Task: estimate the PBE+U result for BaSrTi2O6 (space group Amm2) (remark: doubtful).
Answer: average volume per atom 12.8 Å3/atom

Experiment gives ZnS (R3m) a volume of 19.85 Å³/atom (15-layer polytype, diffraction).
Task: estimate the PBE+D3(BJ) result for 15R-ZnS.
Answer: average volume per atom 19.4 Å3/atom

Task: estimate the r2SCAN result for HfNbCSi (space group R3m).
Answer: electronic density of states near the Fermi level (within about 0.2 eV) 0.672 states/eV per atom and average Fermi velocity 3.592 10⁵ m/s

Q: What does PBEsol give for Sn2PbSi5 (space group Pm) (+3.6% (001) biaxial strain, out-of-plane dimension fixed)?
A: The electronic density of states near the Fermi level (within about 0.2 eV) is 0.046 states/eV per atom.

Q: What does LDA+SOC give for ordered Si0.5Sn0.5 (space group F-43m) (remark: doubtful: it includes the strain energy of another functional's geometry)?
A: The E_form is 0.15 eV/atom.

Q: What does PBEsol give for InGaZnO4 (space group R3m) (biaxially strained by +1.2% in the (0001) plane)?
A: The energy relative to the unstrained structure is 2.522 meV per atom and the avg. in-plane stress (+ = tension) is 3.001 GPa.

Q: What does PBE give for L10 AuAg (space group P4/mmm)?
A: The in-plane ρλ product is 8.844 10⁻¹⁶ Ω m², the ρ × λ parallel to the c axis is 10.28 10⁻¹⁶ Ω m², the ν_H is 0.390, the isotropic aggregate V_P is 3.258 km s⁻¹, the speed of sound (shear waves, polycrystal) is 1.384 km s⁻¹ and the Debye temperature from elastic constants is 178.4 K.

Task: estimate the LDA result for Sr2TiVO6 (space group P4/mmm) (remark: doubtful: it includes the strain energy of another functional's geometry).
Answer: E_form -3.59 eV/atom

Q: What does LDA give for ordered Sc0.5Ga0.5N (space group P3m1)?
A: The lowest zone-center optical phonon frequency (negative if imaginary) is 147.1 cm^-1.

Q: What does PBE give for a 2D form of ordered Hf0.75Ti0.25S2 (-2% in-plane biaxial strain)?
A: The electron affinity (EA) is 5.57 eV.

Measurements on HgS (F-43m) find a volume of 25.05 Å³/atom (diffraction).
Task: estimate the rev-vdW-DF2 result for HgS (space group Cmcm).
Answer: average volume per atom 22.4 Å3/atom

Task: estimate the PBEsol result for a 2D form of Sn3PbS2Se2 (+3% in-plane biaxial strain) (remark: doubtful).
Answer: VBM depth below vacuum 4.52 eV

Task: estimate the SevenNet-l3i5 (machine-learned potential) result for YScAlN3 (space group P2_1).
Answer: K_0 129 GPa

Task: estimate the SevenNet-0 (machine-learned potential) result for KLaZr2O6 (space group Pmm2).
Answer: lowest zone-center optical phonon frequency (negative if imaginary) 40.94 cm^-1

Q: What does PBE give for Zn2PbGeO6 (space group R3) (remark: doubtful: the gap is so narrow that the bands may be inverted)?
A: The average electron effective mass is 0.14 m_0.

Q: What does PBE give for Mo2CoS4 (space group C2/m) (biaxially strained by -2.25% in the (010) plane)?
A: The first-shell Mo bond distance (max.) is 2.923 Å and the ε_zz (z normal to the (010) plane) is 1.565 %.

Q: What does PET-OMat-S (machine-learned potential) give for Ti4Al3Ru (space group Im-3m)?
A: The E_form is -0.38 eV/atom.

Q: What does HSEsol give for MgZrO3 (space group R3c)?
A: The computed bandgap is 6.37 eV.

Q: What does MACE-MPA-0 (machine-learned potential) give for Ag4CuNiSn2 (space group Pmm2)?
A: The average volume per atom is 17.5 Å3/atom.

Measurements on ZnGeN2 (Pna21) find a volume of 11.40 Å³/atom (diffraction).
Q: What does PET-OMat-S (machine-learned potential) give for orthorhombic ZnGeN2 (space group Pna2_1)?
A: The average volume per atom is 11.7 Å3/atom.

Experiment gives unstrained BaMgC2O6 (R-3m) a volume of 12.21 Å³/atom (diffraction).
Task: estimate the PET-OMAD-S (machine-learned potential) result for BaMgC2O6 (space group R-3m) (+0.75% biaxial strain in the (10-10) plane).
Answer: average volume per atom 12.2 Å3/atom

Q: What does PET-MAD-S 1.6 (machine-learned potential) give for ordered Si0.5Ge0.5O2 (space group Cmmm)?
A: The average volume per atom is 8.5 Å3/atom.

Task: estimate the PBE result for Ta4TiNbC2N4 (space group P3m1) (remark: doubtful).
Answer: largest single-site spin moment (m_max) 0.428 μB

Task: estimate the PBE result for Zr6AlSb (space group C2/m) (+2% (001) biaxial strain, out-of-plane dimension fixed).
Answer: electronic density of states near the Fermi level (within about 0.2 eV) 1.094 states/eV per atom